Q: What does r2SCAN+rVV10 give for MoVScO7 (P21/c, no. 14)?
A: The formation energy is -2.72 eV per atom.

Q: What does r2SCAN give for Nb2O3 (Pbcn, no. 60)?
A: The magnetic moment is 0.00 μB per atom.

Measurements on Fe2AlB2 (Cmmm) find a band gap of 0 eV (metallic, no gap).
Q: What does r2SCAN+DMFT at 600 K with a fixed double counting, paramagnetic give for Fe2AlB2 (Pbam) (double counting: fixed, bands: r2scan, kelvin: 600)?
A: The paramagnet's gap by DMFT is 0.0 eV, the paramagnet's largest lasting local moment along one axis by DMFT is 0.78 μB and the largest instantaneous local moment along one axis by DMFT is 1.78 μB.

Task: estimate the r2SCANh result for AlGaMnTe3Se (Pmn21, no. 31).
Answer: formation energy -0.66 eV per atom